First-principles data

Calculations on RbAu3S2 in P-3m1 with r²SCAN+rVV10 yield an atomic volume of 26.4 Å^3/atom.
Calculations on Al2UO6 in P-31m with r²SCAN+U yield an atomic volume of 10.4 Å^3/atom.
With r2SCAN, we obtain for AlNi4Y in Cmmm, no. 65 an atomic volume of 13.8 Å^3/atom.
Calculations on CuPtNi3Mn in C2, no. 5 with r2SCAN yield an atomic volume of 12.1 Å^3/atom.
Calculations on Li3InP2 in I-42d with r2SCAN yield an atomic volume of 18.0 Å^3/atom.
With r2SCAN, we obtain for ordered LiBr0.25Cl0.75 in Pm-3m, no. 221 an atomic volume of 17.7 Å^3/atom.
With rev-vdW-DF2, we obtain for NaGe2Cl5 in C2, no. 5 an atomic volume of 25.6 Å^3/atom.
With r²SCANh, we obtain for YHS in P-6m2, no. 187 an atomic volume of 15.1 Å^3/atom.
With r²SCAN+U, we obtain for MoAgF8 in P63, no. 173 an atomic volume of 17.3 Å^3/atom.
With r²SCAN+rVV10, we obtain for SnMnLaF in P4/nmm, no. 129 an atomic volume of 20.8 Å^3/atom.
Calculations on Ni4MnTh in Cmmm, no. 65 with r2SCAN yield an atomic volume of 14.5 Å^3/atom.
With r²SCAN+U+rVV10, we obtain for vanadium tetrachloride in P2/m, no. 10 an atomic volume of 23.2 Å^3/atom.
With r²SCAN+rVV10, we obtain for K2Y2GeTe5 in R3m an atomic volume of 33.4 Å^3/atom.
Calculations on TaHo3N4 in Pm-3m, no. 221 with r2SCAN yield an atomic volume of 13.1 Å^3/atom.
With r²SCAN+rVV10, we obtain for Re3Se3SBr in P-1 an atomic volume of 23.2 Å^3/atom.
Calculations on NaAuSb in Cmcm with r2SCAN yield an atomic volume of 25.5 Å^3/atom.
With r²SCAN+rVV10, we obtain for FePbSr2O6 in P21/c, no. 14 an atomic volume of 13.0 Å^3/atom.
Calculations on Be2BaP2 in I4/mmm, no. 139 with r2SCAN yield an atomic volume of 18.1 Å^3/atom.
With r²SCAN+D3, we obtain for CuTe2I in C2221, no. 20 an atomic volume of 33.0 Å^3/atom. In experiments on CuTe2I (P21/c), the volume is 30.99 Å³/atom (diffraction).
With r²SCAN+U, we obtain for K2FeO5P in P21, no. 4 an atomic volume of 16.4 Å^3/atom.
Calculations on YbHfTa3Ge4 in P-1 (no spin) with r2SCAN yield an atomic volume of 17.7 Å^3/atom.
Calculations on CoBrCl in Pmm2 with PBE yield an atomic volume of 30.7 Å^3/atom.
Calculations on sodium manganese dioxide in Pnma, no. 62 with r²SCAN+U+rVV10 yield an atomic volume of 10.9 Å^3/atom. In experiments on NaMnO2 (C2/m), the volume is 10.70 Å³/atom (diffraction).
Calculations on Co2Cs5F12 in P2/m, no. 10 with r²SCAN+U yield an atomic volume of 20.2 Å^3/atom.
Calculations on MgAu2Sn3Bi3 in R3m with r2SCAN yield an atomic volume of 27.9 Å^3/atom.
With r²SCAN+rVV10, we obtain for AlO2H2F in P21/c, no. 14 an atomic volume of 7.7 Å^3/atom.
With r²SCAN+D4, we obtain for Al2Si3O8(OH)2·H2O in P1, no. 1 (no spin) an atomic volume of 10.0 Å^3/atom.
With PBE, we obtain for FePrB4 in Cmmm, no. 65 an atomic volume of 10.3 Å^3/atom.
With r2SCAN, we obtain for lead(II) sulfide in P21/m, no. 11 an atomic volume of 46.4 Å^3/atom. When PbS (Fm-3m) is measured, the volume is 26.06 Å³/atom (250 K, diffraction).
With PBE, we obtain for tin niobate in C2/c, no. 15 an atomic volume of 13.4 Å^3/atom. As measured, it has a volume of 12.87 Å³/atom (diffraction).
With r²SCAN+D3, we obtain for TeSe2 in P2 an atomic volume of 30.7 Å^3/atom.
Calculations on RuBe in Pm-3m with r²SCAN+rVV10 yield an atomic volume of 10.6 Å^3/atom.